crystal, space group, case, method, V/N [Å³/atom], experiment
Al₃AgZr₃Si₂, P-62m, -, DFT-HSE06, 17, -
HgCuAgGeSe₄, I-4, -, DFT (LDA), 24, -
ordered Mo₀.₂₅W₀.₇₅, P4/mmm, -, AM05, 16, -
GeSi3, P-4m2, at 2 GPa, PET-MAD-S 1.6 (machine-learned potential), 20, -
SrNiF6, R-3m, -, vdW-DF2, 13, volume 12.02 Å³/atom (diffraction)
NiIrScMg, F-43m, -, HISS, 15, -
Zn₂Ba₃Sb₄, C2/m, -, r²SCAN+SOC, 34, -
Zn3SSeTe, Cm, -, DFT-r2SCAN, 23, -